Computed values

- ZnAl (Fd-3m): r2SCAN average Fermi velocity 13.61 10⁵ m/s
- niccolite (NiAs), biaxially strained by -2% in the (0001) plane: r2SCAN (remark: doubtful) average Fermi velocity 6.126 10⁵ m/s
- LaZn3 (Pm-3m): r2SCAN (remark: doubtful) average Fermi velocity 3.482 10⁵ m/s
- L12 Ag3Mg: RPBE average Fermi velocity 13.10 10⁵ m/s
- Cu3Au-type Au3Pd: PBE average Fermi velocity 9.190 10⁵ m/s
- Ni3Si (Pm-3m), -2.4% [110] uniaxial strain, lateral dimensions fixed: PBE average Fermi velocity 1.672 10⁵ m/s, E_strain 8.039 meV atom⁻¹, stress along the uniaxial loading direction (positive for tension) -10.05 GPa
- RhGa3 (Pm-3m), fixed RhAl3 cell: PBE (remark: doubtful) average Fermi velocity 4.666 10⁵ m/s
- fcc Ag: PBE average Fermi velocity 14.19 10⁵ m/s, isotropically averaged Drude plasma energy 9.236 eV, ρ × λ (directional average) 8.341 10⁻¹⁶ Ω m²; vs measured: plasma energy 9.01 eV (Drude fit by eye to infrared optical constants)
- CrB-type CaSi (Cmcm): WC (remark: doubtful) average Fermi velocity 3.505 10⁵ m/s
- CoTe (P63/mmc): r2SCAN average Fermi velocity 3.603 10⁵ m/s
- CsCl-type TiOs: PBEsol+SOC (remark: doubtful) average Fermi velocity 6.402 10⁵ m/s
- Heusler ZrAu2In (Fm-3m): LDA (VWN)+SOC (remark: doubtful) average Fermi velocity 6.918 10⁵ m/s
- LiPt (P-6m2): PBE average Fermi velocity 8.676 10⁵ m/s, isotropically averaged Drude plasma energy 6.778 eV, intraband plasma frequency ω_p (E ∥ ab) 7.964 eV, ω_p ∥ c 3.313 eV, ρ × λ (directional average) 9.783 10⁻¹⁶ Ω m², ρ_0λ within the basal plane 7.259 10⁻¹⁶ Ω m²
- AgAl3 (P4/mmm): LDA (remark: doubtful) average Fermi velocity 9.565 10⁵ m/s
- AuIn2Sn (P-6m2): PBEsol (remark: doubtful) average Fermi velocity 10.45 10⁵ m/s
- PtSnO2 (R-3m): PBE (remark: doubtful) average Fermi velocity 4.888 10⁵ m/s